{"compound": "Rb3Cr2Cl9", "space_group": "P63/mmc, No. 194", "system": "neutral native Cr interstitial, 28-atom cell, from the pure elements", "method": "PET-OMat-S (machine-learned potential)", "formation energy [eV]": 0.82}
{"compound": "Pb5S2Se3", "space_group": "C2/m", "system": "(110) surface, 8.2 Å film", "method": "DFT (PBE)", "EA [eV]": 3.62}
{"compound": "ordered SnS1.4Se0.6", "space_group": "Cm, No. 8", "method": "vdW-DF-cx", "conduction-band effective mass [m_0]": 0.32}
{"compound": "TiMoC", "space_group": "P3m1, No. 156", "system": "neutral C vacancy defect, 27-atom cell, from the pure elements", "method": "PET-OMAD-S (machine-learned potential)", "formation energy [eV]": 2.37}
{"compound": "Mo2SSe3", "space_group": "Cm", "system": "sheet, 1 layer", "method": "DFT-LDA", "remark": "doubtful: it includes the strain energy of another functional's geometry", "heat of formation [eV per atom]": -0.78}
{"compound": "Ag", "method": "EAM (force field)", "incompressibility [GPa]": 104, "expt.": "bulk modulus = 104 GPa (fcc)"}
{"compound": "ordered In0.75Al0.25P0.75Sb0.25", "space_group": "R3m, No. 160", "system": "neutral Al vacancy defect, 32-atom cell, from the pure elements", "method": "DFT (PBEsol)", "remark": "doubtful: it includes the strain energy of another functional's geometry", "formation energy [eV]": 3.58}
{"compound": "BaCd2P2", "space_group": "P-3m1", "method": "PBE+D4", "remark": "doubtful: it includes the strain energy of another functional's geometry", "heat of formation [eV per atom]": -0.61}
{"compound": "ordered GaAs0.2Sb0.8", "space_group": "I-4, No. 82", "method": "MACE-MPA-0 (machine-learned potential)", "lowest ω_opt(Γ) (< 0 if imaginary) [cm⁻¹]": 68.29}
{"compound": "ordered PbHf0.5Ti0.5O3", "space_group": "P4mm, No. 99", "method": "DFT (PBE)", "computed widest band gap in the vicinity of the Fermi level [eV]": 2.510, "computed gap between the highest occupied and lowest unoccupied levels [eV]": 2.510}
{"compound": "ordered Al0.625In0.375P0.5As0.5", "space_group": "P1, No. 1", "method": "RPBE", "conduction-band effective mass [m_0]": 0.35}
{"compound": "ilmenite NiTiO3", "space_group": "R-3", "system": "(0001) surface, 4.6 Å film", "method": "PET-OMat-S (machine-learned potential)", "surface energy γ [J/m^2]": 1.75}
{"compound": "InAl4GaAs6", "space_group": "P3m1", "method": "HSE06 hybrid DFT", "computed energy gap [eV]": 1.41}
{"compound": "wurtzite MgSe", "space_group": "P63mc", "system": "(10-10) surface, 14.6 Å film", "method": "r2SCAN meta-GGA", "EA [eV]": 3.29}
{"compound": "Ba2H3NO6", "space_group": "P-62m, No. 189", "system": "Na substitutional on Ba, 1 in 4", "method": "DFT (PBEsol)", "net spin magnetisation per cell [Bohr magnetons]": 0.999, "max. atomic spin moment m_s [Bohr magnetons]": 0.135}
{"compound": "(001) MnWO4 surface", "space_group": "P2/c, No. 13", "system": "10.0 Å film", "method": "DFT (PBEsol)", "max. atomic spin moment m_s [Bohr magnetons]": 4.353}
{"compound": "(110) CrTiHfN3 surface", "space_group": "I4mm, No. 107", "system": "4.3 Å film", "method": "DFT-LDA", "remark": "doubtful: it includes the strain energy of another functional's geometry", "surface energy γ [J/m^2]": 1.71}
{"compound": "Zr3C2", "space_group": "R-3c, No. 167", "method": "r2SCAN meta-GGA", "average DOS within approximately ±0.4 eV of the Fermi level [states/eV per atom]": 0.570}
{"compound": "SrF2", "space_group": "I4/mmm", "system": "La substituting for Sr, under -2.25% of biaxial strain in the (001) plane, 1 in 8", "method": "DFT (PBEsol)", "cell parameter a [Å]": 3.987, "unit-cell edge length c [Å]": 5.933, "doped-site bond distance d_avg, averaged over the 8 nearest neighbours [Å]": 2.457, "relative change in volume per atom [%]": 1.416}
{"compound": "(11-20) ordered In0.5Al0.5P0.5Sb0.5 surface", "space_group": "R3m, No. 160", "system": "4.3 Å film", "method": "DFT (PBE)", "EA [eV]": 3.63}
{"compound": "KHgSb", "space_group": "P63/mmc, No. 194", "method": "DFT (PBEsol)", "cell parameter a [Å]": 4.802, "expt.": "a = 4.78, c = 10.22 Å (powder diffraction)"}
{"compound": "NbVC2", "space_group": "R-3m, No. 166", "system": "neutral vanadium vacancy defect, 28-atom cell", "method": "DFT (PBEsol)", "average outward relaxation of the first-neighbor shell around the defect [Å]": 0.044, "maximum host-atom displacement Δr_max [Å]": 0.091}
{"compound": "ordered In0.4Ga0.4Al0.2As", "space_group": "Cm, No. 8", "system": "neutral Al-on-Ga antisite defect (site 2 of 2), 30-atom cell", "method": "HSE06@PBE", "computed widest band gap in the vicinity of the Fermi level [eV]": 1.056, "computed gap between the highest occupied and lowest unoccupied levels [eV]": 1.056}
{"compound": "Pb2HfNbO6", "space_group": "P4/mmm, No. 123", "method": "DFT (PBE)", "computed energy gap [eV]": 0.00}
{"compound": "Ti", "space_group": "Cmcm, No. 63", "method": "DFT (PBE)", "average DOS within approximately ±0.4 eV of the Fermi level [states/eV per atom]": 1.259}
{"compound": "CdI2-type MgI2", "system": "two-dimensional (2D) nanosheet, 3 layers", "method": "PBE+D3(BJ)", "E_vac − E_VBM [eV]": 6.33}
{"compound": "Si5C", "space_group": "I-4m2, No. 119", "system": "B substitutional on C, 1 in 5", "method": "MACE-MPA-0 (machine-learned potential)", "remark": "doubtful: it relaxed to a cell whose proportions differ from the given one's by over 8%", "substitutional energy [eV]": -0.59}
{"compound": "Ga2Al2N3As", "space_group": "Pm, No. 6", "system": "C substitutional on N (site 2 of 3), 8.33% C", "method": "DFT (PBEsol)", "average DOS within approximately ±0.4 eV of the Fermi level [states/eV per atom]": 0.059}
{"compound": "Ge5C", "space_group": "I-4m2, No. 119", "method": "GFN1-xTB (tight binding)", "average DOS within approximately ±0.4 eV of the Fermi level [states/eV per atom]": 0.083}
{"compound": "β-Ge3N4", "method": "DFT (PBE)", "cell parameter a [Å]": 8.129, "unit-cell edge length c [Å]": 3.114, "crystal density [g cm⁻³]": 5.104, "average nearest-neighbor distance [Å]": 1.854, "avg. distance from Ge to its 4 NNs [Å]": 1.857, "expt.": "a = 8.032 Å (powder diffraction); Ge3N4 (phase not stated): density = 5.25 g/cm³ (300 K)"}
{"compound": "WSeS", "space_group": "C2/m", "method": "MACE-MPA-0+D3(BJ) (machine-learned potential)", "heat of formation [eV per atom]": -0.76}
{"compound": "Sc2Ni2SnTe", "space_group": "R3m", "method": "DFT (PBEsol)", "computed smallest direct gap [eV]": 0.756}